| formula | space group | case | experiment | method | remark | result |
|---|---|---|---|---|---|---|
| SnSi$_{3}$ | Imm2 | - | - | DFT (PBEsol) | - | volume 23.2 A^3/atom |
| LiFeSn$_{2}$O$_{6}$ | R3 | - | - | hybrid DFT (HSE06) | not the ground state | ρ 5.924 g/cm^3; mean nearest-neighbor separation 2.010 Å; unit-cell parameter a 5.247 Å; c-axis lattice parameter 13.97 Å |
| ilmenite-type NaNbO3 | R-3 | - | NaNbO3 (Pbcm): band gap 3.4 eV (approximate typical value) | AM05 | - | calculated E$_{g}$ 4.11 eV |
| Te | Pm-3m | at 1.5 GPa | Te (P3121) at ambient pressure: volume 33.99 Å³/atom (diffraction) | DFT (LDA) | - | volume 30.6 A^3/atom |
| LiSr$_{2}$CuO$_{4}$ | P4/mmm | - | - | SG4 | - | C33 181.3 GPa; C44 48.80 GPa; ν (Hill average) 0.262; longitudinal sound velocity v$_{l}$ (polycrystalline) 5.922 km/s; transverse acoustic velocity v$_{T}$ in polycrystalline form 3.362 km/s; θ$_{D}$ from the mean sound velocity 473.4 K |
| Mg$_{2}$NiPd | Fm$\bar{3}$m | - | - | vdW-DF2 | - | lowest zone-centre optic mode frequency (negative when imaginary) 105.3 cm⁻¹ |
| wurtzite boron phosphide | - | +1.5% (10$\bar{1}$0) biaxial strain, out-of-plane dimension fixed | unstrained BP (F-43m): band gap 2.0 eV (300 K) | r2SCAN+D3(BJ) | - | calculated E$_{g}$ 1.19 eV |
| Ti$_{6}$Al$_{2}$O | P$\bar{3}$m1 | - | - | MACE-MPA-0 (machine-learned potential) | - | formation energy -0.89 eV atom⁻¹ |
| Mn$_{2}$B (dimanganese boride) | I4/mcm | under biaxial strain of +1% in the (100) plane | - | hybrid DFT (HSE06) | - | lowest zone-centre optic mode frequency (negative when imaginary) -125.5 cm⁻¹ |
| VWAuPt | Pmmm | in the VWRhPt lattice | - | DFT (r2SCAN) | - | mean nearest-neighbor separation 2.702 Å; average distance from the Au site to its 12 nearest neighbors 2.724 Å |
| AgPS$_{3}$ | Immm | - | - | DFT (r2SCAN) | doubtful | hole effective mass (harmonic mean over directions) 1.189 m₀ |
| hexagonal palladium monotelluride | - | under biaxial strain of -0.5% in the (0001) plane | - | PET-OMat-S (machine-learned potential) | - | E$_{strained}$ − E$_{unstrained}$ 0.445 meV per atom; average in-plane stress (tensile positive) -0.651 GPa |
| MnN (manganese mononitride) | I4/mmm | - | - | DFT (PBEsol) | - | volume 8.5 A^3/atom |
| CaIn2Se4 | Fd-3m | - | - | TASK | - | hole effective mass (harmonic mean over directions) 0.910 m₀ |
| NaSrP | R$\bar{3}$m | - | - | DFT (PBEsol) | - | volume 29.2 A^3/atom |
| InAlP$_{2}$ | I$\bar{4}$2d | under biaxial strain of -3% in the (001) plane | - | rVV10 | - | volume 22.9 A^3/atom |
| Zr$_{2}$Co$_{2}$BiSb | P$\bar{4}$m2 | (2,2) superlattice | - | RS-DDH | - | calculated E$_{g}$ 1.32 eV |
| Ta4AuC2P | P-6m2 | - | - | PET-OMat-S (machine-learned potential) | - | modulus of rigidity (Hill average) 102.3 GPa; modulus of elasticity (Hill average) 264.4 GPa; C11 338.0 GPa; C12 126.0 GPa; C13 163.1 GPa; C33 333.3 GPa |
| Ni$_{2}$CuAl | Fmmm | - | - | DFT (PBEsol) | - | density of states within about 0.4 eV of the Fermi energy 0.404 states/eV per atom |
| HfZrS$_{3}$Se | Pm | - | - | GLLB-SC | doubtful | conduction-band effective mass 0.70 m₀ |
| PdRuF$_{6}$ | R$\bar{3}$ | under biaxial strain of -1% in the (0001) plane | - | SevenNet-0 (machine-learned potential) | - | E$_{strained}$ − E$_{unstrained}$ 0.169 meV per atom; average in-plane stress (tensile positive) -0.202 GPa |
| Ta2W3Ni | R-3m | - | - | DFT (PBEsol) | - | density of states within about 0.2 eV of the Fermi energy 1.232 states/eV per atom; modulus of rigidity (Hill average) 82.86 GPa; modulus of elasticity (Hill average) 224.9 GPa; C11 413.0 GPa; C12 223.8 GPa; C13 167.0 GPa |
| In3AlSb4 | P-4m2 | - | - | DFT (r2SCAN) | - | lowest zone-centre optic mode frequency (negative when imaginary) 38.96 cm⁻¹; κ$_{l}$,avg (300 K) 11.84 W/(m·K); κ$_{L}$ perpendicular to c at 300 K 12.89 W/(m·K); c-axis lattice thermal conductivity at 300 K 9.730 W/(m·K); isotropic average of the lattice thermal conductivity tensor at 300 K in the absence of isotopic disorder 11.91 W/(m·K) |
| PdPtH$_{6}$ | R$\bar{3}$ | under biaxial strain of +0.8% in the (10$\bar{1}$0) plane | - | hybrid DFT (HSE06) | without LO-TO splitting | highest Γ-point phonon frequency 2119 cm⁻¹ |
| InAl$_{3}$N$_{3}$As | R3m | under biaxial strain of +0.75% in the (0001) plane | - | DFT (r2SCAN) | - | volume 14.4 A^3/atom |
| Ag$_{2}$CuPS$_{4}$ | I$\bar{4}$ | - | - | DFT (r2SCAN) | - | lowest zone-centre optic mode frequency (negative when imaginary) 17.13 cm⁻¹; κ$_{l}$,avg (300 K) 0.494 W/(m·K); κ$_{L}$ perpendicular to c at 300 K 0.552 W/(m·K); isotropic average of the lattice thermal conductivity tensor at 300 K in the absence of isotopic disorder 0.494 W/(m·K) |
| omega-niobium | P6/mmm | uniaxial strain ε = +1.5% along [1$\bar{1}$00] | - | DFT (r2SCAN) | - | lowest zone-centre optic mode frequency (negative when imaginary) -161.5 cm⁻¹ |
| Ba$_{2}$CdIn | Fm$\bar{3}$m | in the Ba$_{2}$ZnIn lattice | - | DFT (PBEsol) | - | lowest zone-centre optic mode frequency (negative when imaginary) 59.94 cm⁻¹ |
| Zr$_{3}$Te$_{5}$Se | R3 | - | - | BEEF-vdW | - | formation energy -0.94 eV atom⁻¹ |
| Ir$_{2}$Si | Fm$\bar{3}$m | - | - | DFT (PBEsol) | - | C44 45.02 GPa; orientationally averaged unscreened plasma frequency 9.111 eV; (ρλ)_avg over directions 5.079 10⁻¹⁶ Ω m²; ν (Hill average) 0.377; longitudinal sound velocity v$_{l}$ (polycrystalline) 4.900 km/s; transverse acoustic velocity v$_{T}$ in polycrystalline form 2.181 km/s |
| AlGaSe5 | I-4 | - | - | DFT (LDA) | - | modulus of rigidity (Hill average) 25.48 GPa; modulus of elasticity (Hill average) 59.58 GPa; max. Γ phonon freq. (computed cell) 375.7 cm⁻¹; energy of mixing ΔE$_{mix}$ (reference states: Ga$_{2}$Se$_{5}$ and Al$_{2}$Se$_{5}$, both in space group I4/m) 0.966 meV per atom; ν (Hill average) 0.169; longitudinal sound velocity v$_{l}$ (polycrystalline) 3.574 km/s |
| ZrRh$_{2}$Cu | P4/mmm | - | - | vdW-DF3-opt1 | - | formation energy -0.64 eV atom⁻¹ |